DFT results

Bi2Sb2SeSTe4 (Cm), sheet, 3 layers; PBE+D3(BJ) (remark: doubtful: the gap is so narrow that the bands may be crossed or inverted); computed smallest direct gap 0.111 eV
zirconium titanate (ZrTiO$_4$) (Pnc2); PBE; lattice constant a 5.068 Å; lattice constant b 4.824 Å; lattice constant c 5.720 Å
CsSbO$_2$ (C2/c); BLYP+D3 (remark: doubtful: it relaxed to a cell whose proportions differ from the given one's by over 8%); energy of formation -1.7 eV/atom
Pt$_5$SSe$_5$Te$_4$ (Cm); PBE; density of states within about 0.4 eV of the Fermi level 0.297 states/eV per atom
Ti$_2$ZrHfO$_8$ (P422); r2SCAN; lattice constant a 5.069 Å; lattice constant c 4.876 Å; density 6.539 g/cm³; mean distance to the nearest neighbour 1.922 Å; mean distance from Ti to its 4 nearest neighbours 1.868 Å
Sn$_3$C$_2$Ge (P3m1), C-site B (B$_{\mathrm{C}}$) (site 1 of 4), 25% B; rev-vdW-DF2; density of states within about 0.4 eV of the Fermi level 0.179 states/eV per atom
A-lanthanum(III) oxide(0001), 18.5 Å film; PBE+D3(BJ) (remark: doubtful: it includes the strain energy of another functional's geometry); surface energy 1.0 J/m2
yttrium orthoniobate (YNbO$_4$) (P2/c), (001) surface, 5.3 Å film; PBE0@PBE; electron affinity 2.2 eV
orthorhombic mercury oxide, Hg-site Al (Al$_{\mathrm{Hg}}$), 1 in 16; r²SCAN+D3(BJ); computed widest gap near the Fermi level 1.133 eV; computed gap between filled and empty levels 0.000 eV; vs measured: undoped HgO (Pnma): band gap = 1.9 eV (powder)
TaNa$_2$SbO$_6$ (R-3); SevenNet-0 (machine-learned potential); volume 12 Å³/atom
SiGeN2O (P21); r2SCAN; bulk modulus 103 GPa
Si$_3$GeSn$_2$(100) (I-4m2), 6.2 Å film, hydrogen-capped; PBEsol; electron affinity 3.6 eV
Mo$_2$Ta$_3$C$_5$ (C2/m); LDA; density of states within about 0.4 eV of the Fermi level 0.383 states/eV per atom
Al$_5$In$_2$AsSbP$_5$ (Cm); LDA (remark: doubtful: it includes the strain energy of another functional's geometry); energy of mixing from In2Al5AsSb6 and In2Al5AsP6 in the P1 structure 19.29 meV/atom
InZn$_2$CuSe$_4$ (Fmm2); PET-MAD-S 1.6 (machine-learned potential); volume 24 Å³/atom
gallium monoselenide (GaSe), Ga-site Si (Si$_{\mathrm{Ga}}$) in a sheet, 1 in 18; PBEsol+D3 (remark: doubtful); work function 3.7 eV
Ni$_2$CaGe$_2$ (I4/mmm); PBEsol; volume 16 Å³/atom
3R-molybdenum(IV) sulfide (R3m), sheet, 1 layer; LDA; cleavage energy 0.2 J/m2
Bi$_2$InAg$_3$O$_6$ (C2/m); PBE; hole mass (harmonic mean over directions) 1.649 m_e; highest zone-centre vibration of the computed cell 532.8 cm⁻¹
polar orthorhombic hafnium dioxide(010) (Pca2$_1$), 10.1 Å film; rSCAN; electron affinity 3.5 eV; vs measured: HfO2 (phase not stated): electron affinity = 2.7 eV
Nb$_5$C$_2$N$_3$ (P-6m2), neutral N-on-C antisite (N$_{\mathrm{C}}$), 40-atom cell, from the pure elements; PBEsol; defect formation energy -2.4 eV
Al3PSb2 (Cm); PBE+D3(BJ); computed widest gap near the Fermi level 0.867 eV; computed gap between filled and empty levels 0.867 eV
Co$_5$Ir$_3$ (Fmm2), Ir-site Au (Au$_{\mathrm{Ir}}$) (site 1 of 2), under -3.6% of biaxial strain in the (100) plane ({11-20} on the underlying hexagonal axes), 8.33% Au; PBEsol; density of states within about 0.4 eV of the Fermi level 1.186 states/eV per atom; spin polarisation near the Fermi level -9.82 %; net spin moment of the cell 30.05 μB; largest spin moment on one atom 1.506 μB
15R-zinc(II) sulfide(11-20) (R3m), 7.6 Å film; PBEsol; mean distance to the nearest neighbour 2.260 Å; distance between the film's outermost nuclei 6.025 Å; shortest distance between two atoms 2.236 Å
GaIn$_3$Se$_4$ (P2$_1$/m); PET-OMat-S+D3(BJ) (machine-learned potential); energy of formation -0.5 eV/atom
Sn$_2$Si$_2$GeC$_3$ (Cm); PBE; mean distance from Ge to its 4 nearest neighbours 2.386 Å; mean distance from C to its 4 nearest neighbours 2.000 Å
SnSiGe2 (Pm); PBE; density of states within about 0.4 eV of the Fermi level 0.078 states/eV per atom
MnSb (P63/mmc); WC; net moment 1.4 μB/atom; vs measured: saturation moment per atom = 1.76 μB (extrapolated to 0 K)
MoTaCN(11-20) (P3m1), 4.4 Å film; PBEsol; work function 4.1 eV
Zn5S2Se2Te (I-4m2); PBE; elastic constant C33 79.23 GPa; elastic constant C44 37.25 GPa; Poisson's ratio (Hill average) 0.296; longitudinal speed of sound in a polycrystal 4.442 km/s; transverse speed of sound in a polycrystal 2.392 km/s; elastic Debye temperature 278.8 K
Bi2O2Se (I4/mmm), (100) surface, 5.8 Å film; r2SCAN; work function 4.4 eV
Ti$_3$HfN$_4$ (P4/mmm); PBEsol; density of states within about 0.4 eV of the Fermi level 0.403 states/eV per atom